Computed values

## iron indium oxide Fe₃InO₆ (P3̄m1)
r²SCAN+rVV10 results
bulk modulus: 194 GPa

## cesium manganese selenide Cs₃Mn₂Se₄ (C2/c)
r2SCAN results
bulk modulus: 17 GPa

## silver indium sulfide AgInS₂ (R3̄m)
r2SCAN results
bulk modulus: 77 GPa
expt.: AgInS2 (chalcopyrite, I-42d): bulk modulus = 54.1 GPa

## Ti₂NbV intermetallic (Imm2)
r2SCAN results
bulk modulus: 121 GPa

## MnTcO3 (R3c)
r²SCAN+U results
bulk modulus: 206 GPa

## CaSn2As2 (R-3m)
r2SCAN results
bulk modulus: 46 GPa

## calcium copper oxide CaCuO₂ (C2/m)
r²SCAN+U results
bulk modulus: 117 GPa
expt.: CaCuO2 (P4/mmm): bulk modulus = 96 GPa

## potassium titanium selenide K₂Ti₅Se₈ (P2/m)
r2SCAN results
bulk modulus: 55 GPa

## nickel molybdenum chloride Ni₂Mo₃Cl₁₄ (P1)
r²SCAN+U+rVV10 results
bulk modulus: 21 GPa

## manganese hafnium molybdenum nitride Mn₂Hf₃MoN₃ (P4/nmm)
r2SCAN results
bulk modulus: 206 GPa

## ruthenium niobium oxide RuNb₃O₁₀ (I4/mmm)
r2SCAN results
bulk modulus: 176 GPa

## iridium platinum indium antimonide IrPtInSb (Pmn2₁)
r2SCAN results
bulk modulus: 152 GPa

## potassium platinum arsenide K₂PtAs₂ (Cmcm)
r2SCAN results
bulk modulus: 23 GPa

## RaNdAgTe3 (Cmcm)
r²SCAN+rVV10 results
bulk modulus: 38 GPa

## cobalt vanadium oxide Co₂VO₅ (Cc)
r²SCAN+U results
bulk modulus: 164 GPa

## neodymium copper oxide Nd₂Cu₂O₅ (Pbam)
r²SCAN+U results
bulk modulus: 146 GPa